crystal	symmetry	functional	result	measured
Al2VF9	P-3m1	r2SCAN+U	mean Bader charge (Al) 2.66 e; mean Bader charge (V) 2.20 e; mean Bader charge (F) -0.84 e	-
LiTmSiO4	Pnma	r2SCAN shifted to the HSE06 gap	refractive index at long wavelengths 1.69; electronic permittivity 2.87; refractive index at 589 nm 1.71; birefringence at long wavelengths 0.021; birefringence at 589 nm 0.022; Abbe number 67	-
cubic Al<sub>2</sub>ScY	Fm-3m	DFT (r2SCAN)	unscreened plasma energy of free electrons 3.30 eV; lowest plasmon 14.12 eV; sunlight absorbed by an opaque piece 43 %; daylight through a 10 nm film 16 %; mean interband ε2 from 800 to 2500 nm 21	-
tetragonal MgSc<sub>2</sub>Ca	P4mm	DFT (r2SCAN)	colour CIELAB (L*) 81; colour CIELAB (a*) -1; colour CIELAB (b*) 3; colour CIELAB (C*) 3	-
tetragonal Ir<sub>5</sub>Mg<sub>2</sub>GeB<sub>2</sub>	P4/mbm	DFT (r2SCAN)	interband ε2 (3 eV) 13; interband ε2 (5 eV) 9.6	-
YRh2Ga3	Cmcm	DFT (r2SCAN)	formation energy -0.81 eV per atom	-
monoclinic Bi<sub>3</sub>Ga<sub>2</sub>Au<sub>4</sub>	C2/m	DFT (r2SCAN)	mean Bader charge (Au) -0.70 e; mean Bader charge (Ga) 0.57 e; mean Bader charge (Bi) 0.56 e	-
Ru2InSn	P4/mmm	DFT (r2SCAN)	absorption of a small sphere in water (400 to 700 nm) 15 μm²/μm³; absorption of a small sphere in water (700 to 1350 nm) 9.8 μm²/μm³	-
Ga2GeS	I-42d	DFT (r2SCAN)	formation energy -0.38 eV per atom	-
YAg2SnS4	P2/m	DFT (r2SCAN)	field gradient Vzz (Y) 2.42 ×10²¹ V/m²; field gradient's asymmetry (Y) 0.25; field gradient Vzz (Sn) 1.75 ×10²¹ V/m²; field gradient's asymmetry (Sn) 0.73	-
orthorhombic KAsH<sub>2</sub>	Pmmn	DFT (r2SCAN)	nearest neighbours (As–H) 1.52 Å; nearest neighbours (K–H) 2.87 Å	-
orthorhombic Ga<sub>6</sub>Fe<sub>6</sub>Gd	Immm	DFT (r2SCAN)	site moments (Gd) -7.20 μB	-
Sr2GaNbO6	I4/m	GW (G₀W₀@r2SCAN)	calculated band gap 5.46 eV	band gap 3.8 eV (powder, diffuse reflectance)
orthorhombic RuCoLa	Imma	DFT (r2SCAN)	states at the Fermi level 0.62 per eV per atom	-
InSiO3	P-31m	DFT (r2SCAN)	electrons per atom (filled shells, In 5s) 0.8; band centre from the valence band top (filled shells, In 5s) -4.27 eV; electrons per atom (filled shells, In 5p) 1.0; band centre from the valence band top (filled shells, In 5p) -2.60 eV; electrons per atom (filled shells, Si 3p) 0.9; band centre from the valence band top (filled shells, Si 3p) -5.08 eV	-
hexagonal Zn<sub>3</sub>CuTa<sub>2</sub>	P6<sub>3</sub>/mmc	DFT (r2SCAN)	electrons per atom (filled shells, Ta 5d) 4.5; band centre from the Fermi level (filled shells, Ta 5d) -1.58 eV; electrons per atom (filled shells, Cu 3d) 9.7; band centre from the Fermi level (filled shells, Cu 3d) -3.30 eV; electrons per atom (filled shells, Zn 3d) 9.9; band centre from the Fermi level (filled shells, Zn 3d) -7.37 eV	-